Calculated properties

crystal  space group  case  functional  remark  volume [Å³/atom]  observed
Cd2SnHg3Te6  Cm  -  r2SCAN  -  28.9  -
yttrium platinum boride YPt<sub>2</sub>B<sub>2</sub>  No. 70  -  MACE-MPA-0 (machine-learned potential)  doubtful: it relaxed to a cell whose proportions differ from the given one's by over 8%  15.5  -
intermetallic In<sub>2</sub>NiAu<sub>3</sub>Sn<sub>3</sub>  No. 156  -  r2SCAN  -  22.7  -
intermetallic TaW<sub>3</sub>Ir<sub>2</sub>  No. 65  -  optPBE-vdW  -  16.1  -
intermetallic WV<sub>4</sub>  No. 87  +2% equibiaxial strain in (001)  PBEsol  -  13.9  -
In<sub>3</sub>B<sub>4</sub>N<sub>4</sub>P<sub>3</sub>  No. 160  -  r2SCAN+rVV10  -  12.7  -
LaPtAu2  C2/c  +2.4% uniaxial strain along [100]  MACE-MPA-0 (machine-learned potential)  -  22.3  -
Zr3Ti3C2N4  Pmm2  +1.2% uniaxial strain along [010]  PBEsol  -  10.9  -
intermetallic Ti<sub>2</sub>RuNi<sub>2</sub>Al<sub>5</sub>  No. 123  -  PET-OMat-S (machine-learned potential)  -  14.1  -
MoW2C  Cmcm  -  PBEsol  -  12.8  -
cadmium monoxide  No. 221  under 3 GPa pressure  PET-OMAD-S (machine-learned potential)  -  11.8  CdO (Fm-3m) at ambient pressure: volume = 12.95 Å³/atom (diffraction)
C<sub>7</sub>H<sub>5</sub>NO<sub>5</sub>  No. 2  -1.5% equibiaxial strain in (001)  PET-OMat-S+D3(BJ) (machine-learned potential)  -  9.7  unstrained C7H5NO5 (P-1): volume = 9.91 Å³/atom (120 K, diffraction)
K<sub>3</sub>CeP<sub>2</sub>S<sub>8</sub>  No. 14  -  PBEsol  -  25.6  volume = 26.32 Å³/atom (diffraction)
InSbTe<sub>2</sub>  No. 12  under 4 GPa pressure  MACE-MPA-0 (machine-learned potential)  -  30.3  -
C10H8Br2Cl2Sb2Pt  P-1  -  rVV10  -  14.8  -
intermetallic LiNi<sub>2</sub>Al  No. 123  -  r2SCAN+rVV10  -  11.1  -